Computed values

## cubic BaSrLiReO6 (F-43m)
PBE results
heat of formation: -2.3 eV per atom

## rhombohedral sodium tantalate (R3c)
PBE results
remark: doubtful: it includes the strain energy of another functional's geometry
heat of formation: -2.7 eV per atom
measured: NaTaO3 (orthorhombic perovskite, Pnma): formation enthalpy = -1378 kJ/mol (powder, 298 K, oxide melt solution calorimetry with thermochemical cycle)

## cubic NaO3Br (P213)
PBE+D4 results
heat of formation: -0.6 eV per atom
measured: formation enthalpy = -334.09 kJ/mol, or -0.69252 eV/atom (298 K)

## monoclinic V2Mo8Ge3Si3 (C2)
r2SCAN+rVV10 results
remark: doubtful: it includes the strain energy of another functional's geometry
heat of formation: -0.3 eV per atom

## tetragonal In3P2As (I4/mmm)
PET-MAD-S 1.6 (machine-learned potential) results
heat of formation: -0.1 eV per atom

## tetragonal HfZr2N3 (I4/mmm)
PBE results
remark: doubtful: it includes the strain energy of another functional's geometry
heat of formation: -1.8 eV per atom

## monoclinic Y2Sc3N5 (C2/m)
r2SCAN results
remark: doubtful: it includes the strain energy of another functional's geometry
heat of formation: -2.1 eV per atom

## trigonal Hf4Se4Te3S (P3m1), 2D sheet, 1 monolayer
PBE+D3(BJ) results
heat of formation: -1.1 eV per atom

## tetragonal Ge5Sn (I-4m2)
PBEsol results
heat of formation: 0.0 eV per atom

## monoclinic BiSbTe3 (P21/m)
PET-OMAD-S+D3(BJ) (machine-learned potential) results
heat of formation: -0.2 eV per atom

## trigonal HfTi4VN6 (P3m1)
PBEsol results
heat of formation: -1.8 eV per atom

## triclinic SnSi2S2O4 (P1)
PBEsol results
heat of formation: -1.8 eV per atom